Simulation summary

Task: estimate the r2SCAN meta-GGA result for IrN2 [P21/c] (-0.75% uniaxial strain along [100]) (remark: without LO-TO splitting).
Answer: maximum zone-center phonon frequency (no LO-TO splitting) 892 cm-1

Task: estimate the r2SCAN meta-GGA result for MgZn5S3Se3 [P3m1, trigonal].
Answer: theoretical density 4.375 g/cc, mean nearest-neighbor separation 2.386 angstrom, length of lattice vector a 3.941 angstrom, unit-cell edge length c 19.31 angstrom and mean distance d_avg of the 4 nearest atoms from the Mg site 2.431 angstrom

Task: estimate the r2SCAN meta-GGA result for B2NP [Pmc21, orthorhombic] (-3.6% (100) biaxial strain).
Answer: volume 8.2 Å^3/atom

Q: What does AM05 give for ZrCoGe2Si2 [R3m, rhombohedral]?
A: The volume is 16.0 Å^3/atom.

Task: estimate the DFT (PBEsol) result for LiPbSb [F-43m, cubic].
Answer: computed band gap 0.00 eV

Task: estimate the PBEsol+DMFT result for A15 V3Si [Pm-3n, cubic].
Answer: largest persistent d-electron local moment in the paramagnet 0.290 Bohr magnetons, max. instantaneous d moment 1.873 Bohr magnetons and quasiparticle mass enhancement 1.302

Q: What does OFR2 give for Ru2CO [R3m]?
A: The E_f is 0.11 eV/atom.

Q: What does PET-OMAD-S (machine-learned potential) give for Rb2InBiI6 [R3, rhombohedral]?
A: The Voigt–Reuss–Hill shear modulus is 5.00 GPa, the polycrystalline Young's modulus (Hill) is 13.28 GPa, the elastic stiffness constant C11 is 19.84 GPa, the elastic stiffness constant C12 is 11.68 GPa, the elastic stiffness constant C13 is 9.32 GPa and the elastic stiffness constant C33 is 16.44 GPa.

Q: What does MACE-MPA-0 (machine-learned potential) give for SrCaZr2O6 [Imm2] (on the lattice of SrCaTi2O6)?
A: The lowest optical-branch frequency at the BZ center (negative for an imaginary mode) is -111.2 cm-1.

Task: estimate the HSE06 hybrid DFT result for Li6Cl2I3Br [P1, triclinic].
Answer: computed band gap 5.24 eV

Task: estimate the r2SCAN meta-GGA result for In4Al3Sb3As4 [R3m, rhombohedral].
Answer: bulk modulus K 56 GPa

Task: estimate the DFT (PBEsol) result for SnSi3 [P-4m2, tetragonal] (P = 0.5 GPa) (remark: without LO-TO splitting).
Answer: maximum zone-center phonon frequency (no LO-TO splitting) 458 cm-1

Q: What does r2SCAN meta-GGA give for LaMoN3 [Pmc21, orthorhombic] (under uniaxial strain of +1.6% in the [010] direction) (remark: without LO-TO splitting)?
A: The maximum zone-center phonon frequency (no LO-TO splitting) is 929 cm-1.

Experiment gives MgZn2 (P63/mmc) a resistivity of 26.6 μΩ cm (298 K).
Task: estimate the DFT (PBEsol) result for cubic Laves phase MgZn2.
Answer: intrinsic resistivity at 300 K 6.3 μΩ-cm

Task: estimate the DFT-LDA result for Ga3AsSb2 [P3m1, trigonal].
Answer: volume 25.9 Å^3/atom

Experiment gives unstrained Pt (Fm-3m) a volume of 15.08 Å³/atom (diffraction).
Task: estimate the GFN1-xTB (tight binding) result for Pt (-0.5% (110) biaxial strain).
Answer: volume 17.3 Å^3/atom

Task: estimate the r2SCAN+SOC result for MgInAl [Imma].
Answer: E_f 0.07 eV/atom

Q: What does r2SCAN meta-GGA give for BaSrAl4S4Se4 [C222, orthorhombic]?
A: The E_f is -1.61 eV/atom.

Task: estimate the vdW-DF-cx result for KSi [P3m1, trigonal].
Answer: E_f 0.00 eV/atom

Task: estimate the r2SCAN meta-GGA result for Be3Hg2Se3Te2 [Cm, monoclinic].
Answer: volume 23.6 Å^3/atom

Task: estimate the vdW-DF-cx result for VNi5 [Cmmm, orthorhombic] (remark: doubtful: it includes the strain energy of another functional's geometry).
Answer: E_f -0.18 eV/atom

Q: What does DFT (PBEsol) give for BaScAgTe2Se [Cmcm, orthorhombic]?
A: The electron effective mass m* is 0.55 m_0.

Q: What does SevenNet-0 (machine-learned potential) give for MgSc2CAs [P4/mmm, tetragonal] (at the lattice parameters of MgSc2CSb) (remark: without LO-TO splitting)?
A: The maximum zone-center phonon frequency (no LO-TO splitting) is 416 cm-1.

Task: estimate the r2SCAN+D3(BJ) result for AlSe [R3m, rhombohedral].
Answer: E_f -0.81 eV/atom

Q: What does AM05 give for AgZr [P-3m1, trigonal] (remark: doubtful)?
A: The Fermi-surface average of vF is 3.004 10⁵ m/s.

Task: estimate the SevenNet-l3i5+D3(BJ) (machine-learned potential) result for Sc3GaO6 [R-3].
Answer: volume 11.5 Å^3/atom

Q: What does DFT (PBEsol) give for KLaPbF6 [P3, trigonal]?
A: The lowest optical-branch frequency at the BZ center (negative for an imaginary mode) is 18.02 cm-1, the ⟨ε∞⟩ is 2.929, the static refractive index n(0) averaged over directions is 1.711 and the refractive index difference ne − no is 0.038.

Task: estimate the DFT (PBEsol) result for Y2NiCu [Amm2, orthorhombic].
Answer: E_f -0.34 eV/atom

Task: estimate the PET-OMat-S (machine-learned potential) result for MgPd2Cu [Fm-3m, cubic].
Answer: lowest optical-branch frequency at the BZ center (negative for an imaginary mode) 134.5 cm-1

Task: estimate the PET-OMat-S+D3(BJ) (machine-learned potential) result for Sr4Sb2O [I4mm, tetragonal] (+2.4% (001) biaxial strain).
Answer: volume 31.0 Å^3/atom

Task: estimate the PBEsol+DMFT result for WCo3Al2 [P4/mmm, tetragonal].
Answer: largest persistent d-electron local moment in the paramagnet 0.156 Bohr magnetons, max. instantaneous d moment 1.402 Bohr magnetons and quasiparticle mass enhancement 1.359

Task: estimate the DD-r2SCANH result for GeC [P42/mnm, tetragonal] (at the lattice parameters of SiC).
Answer: computed direct gap Eg,dir 3.806 eV